DFT results

compound, symmetry, system, functional, remark, result, experiment
SnMoS2Se2, Pm, at 2 GPa, r2SCAN+rVV10, -, unit-cell parameter a 5.593 angstrom; lattice constant b 3.504 angstrom; c-axis length 6.615 angstrom; ρ_calc 5.599 g/cm³; average nearest-neighbor distance ⟨dNN⟩ 2.469 angstrom; shortest S–neighbor distance in the first coordination shell 2.277 angstrom, -
Ta4TiAl3, No. 69, -, optPBE-vdW, -, density of states within about 0.2 eV of the Fermi energy 0.903 states/eV per atom, -
FeIrPdGa, No. 216, -, PBEsol, doubtful, net magnetization 0.9 μ_B/atom, -
Rb2Ag2HfSe4, C222, -, MACE-MPA-0 (machine-learned potential), -, minimum optical phonon frequency ω_min at the Γ point (imaginary modes negative) 25.90 cm^-1, -
NaTaO2, No. 194, -, PBEsol, -, cell volume per atom 11 A^3/atom, -
K4Ta3NbO12, No. 229, +1% biaxial strain in the (111) plane, r2SCAN, -, cell volume per atom 13 A^3/atom, -
TiNb4Mo, No. 216, -, PET-OMat-S (machine-learned potential), -, longitudinal acoustic velocity (polycrystalline average) 5.349 km s⁻¹; transverse sound velocity vt of the polycrystalline aggregate 2.246 km s⁻¹; Debye temperature derived from elastic moduli 285.5 K, -
MgZrIrCo, No. 215, -, TASK, -, net magnetization 0.2 μ_B/atom, -
Sr2AgSn, No. 11, -, r2SCAN, -, density of states within about 0.2 eV of the Fermi energy 0.601 states/eV per atom; Hill shear modulus 17.60 GPa; E_Hill 44.52 GPa; ν_VRH 0.265; longitudinal acoustic velocity (polycrystalline average) 3.330 km s⁻¹; transverse sound velocity vt of the polycrystalline aggregate 1.884 km s⁻¹, -
Cd4AsSe2I, No. 5, -, r2SCAN, -, cell volume per atom 31 A^3/atom, -
Sc3Si, No. 221, -, HSE06, -, density of states within about 0.4 eV of the Fermi energy 1.252 states/eV per atom, -
In2Ga4SeS5, No. 8, +3.6% shear strain between [010] and [100], rev-vdW-DF2, -, electron effective mass 0.15 m_e, -
Tl2SeCl4Br2, No. 139, -, HSE06+BSE, -, binding energy of the first direct exciton 0.835 eV; E_opt (first bright exciton) 2.662 eV, -
CuGaSeTe, No. 160, -, r2SCAN+rVV10, doubtful, avg. Fermi velocity vF 3.731 10⁵ m/s, -
Al2S3, No. 15, on the lattice of Al2Se3, r2SCAN, -, average nearest-neighbor distance ⟨dNN⟩ 2.333 angstrom; mean distance between the sulfur site and the 4 closest atoms 2.552 angstrom, -
O3-LiCrO2, -, -, PBEsol+U, not the ground state, cell volume per atom 9 A^3/atom, volume 8.76 Å³/atom (diffraction)
MgCd2SeTe2, No. 71, -, r2SCAN, -, formation enthalpy -0.7 eV per atom, -
rock-salt GaTe, Fm-3m, -, HSE06, -, cell volume per atom 25 A^3/atom, GaTe (C2/m): volume 29.94 Å³/atom (diffraction)
WSSe, No. 6, +2.25% uniaxial strain along [001], r2SCAN+D3(BJ), -, electron effective mass 0.49 m_e, -
AgIn5, No. 140, -, SevenNet-l3i5 (machine-learned potential), -, cell volume per atom 26 A^3/atom, -
Pt4BSi, No. 12, -, HSE06, -, cell volume per atom 14 A^3/atom, -
Na2LiAu3C6, R32, -, BEEF-vdW, -, calculated energy band gap 2.1 eV, -
SnSi7C2Ge6, No. 160, -, HSE06, -, calculated energy band gap 0.0 eV, -
WSe2, No. 187, +1.5% biaxial strain in the (0001) plane, r2SCAN+D3(BJ), -, reciprocal of the direction-averaged inverse hole effective mass 0.816 m_e; strain-induced change in total energy 6.625 meV atom⁻¹; mean in-plane stress (negative in compression) 3.335 GPa, "WSe2 (monolayer, P63/mmc): hole mass 0.45 m_e (monolayer, temperature dependence of Shubnikov-de Haas oscillation amplitude)"